crystal; space group; functional; atomic volume [Å³/atom]; experimental value
NaO4; C2/m, monoclinic; r²SCAN; 13; -
sulvanite NbCu3Te4; -; r2SCAN+rVV10; 26; -
BiSrKF6; Imm2, orthorhombic; HSE06; 17; -
Ru3Ni3Ca2B4; P6/mmm, hexagonal; r²SCAN; 12; -
MnBr2; Pna21; r2SCAN+U+rVV10; 31; -
CsLiMoO4; Cc; r2SCANh; 20; -
Cd6Sm7Si2; Cmmm, orthorhombic; r²SCAN; 26; -
uranyl dichloride (UO2Cl2); Pnma, orthorhombic; PBE; 23; volume = 20.99 Å³/atom (diffraction)